compound; symmetry; system; theory; remark; result; experimental value
ordered Zn1.5Cd0.5OS; C2, No. 5; -; HSE; -; calculated Eg^dir 2.128 eV; -
TaFe2Ge; Fm-3m, No. 225; -; GGA-PBEsol; -; "electronic DOS in a window of about ±0.2 eV centered on the Fermi energy 0.675 states/eV per atom; mean magnitude of the group velocity on the Fermi surface 1.540 10⁵ m/s; spin polarization ratio near the Fermi energy 98.12 %; maximum site-projected spin moment 0.590 Bohr magnetons"; -
Cu3As; Pm-3m; -; PET-MAD-S 1.6 (machine-learned potential); -; cell volume per atom 23.0 Å3/atom; Cu3As (P-3c1): volume 13.48 Å³/atom (diffraction)
ZnSrAsI; R-3m, No. 166; -; PET-OMat-S+D3(BJ) (machine-learned potential); -; cell volume per atom 29.2 Å3/atom; -
BiGd2O2; I4/mmm, No. 139; +1% axial strain in the [001] direction; PBEsol+U; -; "electronic DOS in a window of about ±0.2 eV centered on the Fermi energy 0.125 states/eV per atom; spin polarization ratio near the Fermi energy -0.81 %; maximum site-projected spin moment 6.856 Bohr magnetons"; -
Bi2ScNaO6; R3, No. 146; -; N12; doubtful; "average electronic part of the relative permittivity 6.347; static refractive index n(0) averaged over directions 2.519"; -
CuNi2Nb; P4/mmm, No. 123; -; GGA-PBEsol; -; cell volume per atom 12.5 Å3/atom; -
RuNiGaSi; Pmmm; on the lattice of RuNiGaAl; GGA-PBEsol; -; magnetic moment 0.00 Bohr magnetons per atom; -